Simulation summary

With r²SCAN+D3(BJ), we obtain for hexagonal Se1 Te1 W1 (space group P-6m2, no. 187) a bulk modulus of 48 GPa.
Calculations on tetragonal Nb1 O6 Pb1 Sr2 (space group I4/m, no. 87) with MACE-MPA-0 (machine-learned potential) yield a relative energy E_rel (reference: P4/mmm structure) of -120.3 meV per atom.
Calculations on monoclinic Ga2 In1 N3 (space group Cm, no. 8) (Cm ordering, 44% unlike pairs) with PBEsol yield a calculated energy band gap of 0.54 eV.
With LDA, we obtain for orthorhombic Hf1 Si4 Ti3 (space group Pmmm, no. 47) an electronic DOS in a window of about ±0.2 eV centered on the Fermi energy of 0.535 states/eV per atom.
Calculations on a sheet of GaSe with PBE yield a conduction-band effective mass of 0.16 mₑ.
With LDA, we obtain for KNiO2 (space group I-42d) (remark: doubtful: it includes the strain energy of another functional's geometry) a formation enthalpy of -1.18 eV/atom.
Calculations on rhombohedral Ag1 Cu2 Pt1 (space group R3m, no. 160) (constrained to the NiAgCu2 lattice) with PBEsol yield an average nearest-neighbor distance of 2.494 angstrom and a mean distance between the platinum site and the 12 closest atoms of 2.653 angstrom.
With SevenNet-0 (machine-learned potential), we obtain for orthorhombic Ca3 N4 Sr1 Zn2 (space group Amm2, no. 38) (biaxially strained by +1.5% in the (001) plane) a cell volume per atom of 17.6 A^3/atom.
With GW (G0W0 from PBE), we obtain for cubic perovskite PbTiO3 (Pmmm initial structure) a calculated Eg (direct) of 2.834 eV.
Calculations on Hf2ZrNbSi4 (space group Pmmm) (at 12 GPa) with r2SCAN yield a cell volume per atom of 15.8 A^3/atom.
Calculations on monoclinic Au3 K1 S2 (space group C2/m, no. 12) ([001] axis strained uniaxially by +2.25%) with r2SCAN yield a cell volume per atom of 26.3 A^3/atom.
With PBEsol, we obtain for MgHgSeTe (space group P3m1) (remark: without LO-TO splitting) a top zone-centre optical mode of 281 cm^-1.
With PBEsol, we obtain for Al2PN (space group P-4m2) (remark: without LO-TO splitting) a top zone-centre optical mode of 534 cm^-1.
As measured, unstrained CdS (F-43m) has a volume of 24.81 Å³/atom (diffraction). Calculations on CdS (space group P63mc) (+1% biaxial strain in the (10-10) plane) with PBEsol yield a cell volume per atom of 25.0 A^3/atom.
Calculations on monoclinic C2 Hf3 N1 (space group C2/m, no. 12) ((010) in-plane biaxial strain of +2.25%, no out-of-plane cell relaxation) with vdW-DF-C09 yield an electronic DOS in a window of about ±0.4 eV centered on the Fermi energy of 0.202 states/eV per atom.
Experiment gives unstrained CuAlS2 (I-42d) an electron mass of 0.12 m_e (single crystal, exciton reflectivity analysis). With PBE+D3(BJ), we obtain for chalcopyrite CuAlS2 (space group I-42d, no. 122) ([100] axis strained uniaxially by +3%) a conduction-band effective mass of 0.20 mₑ.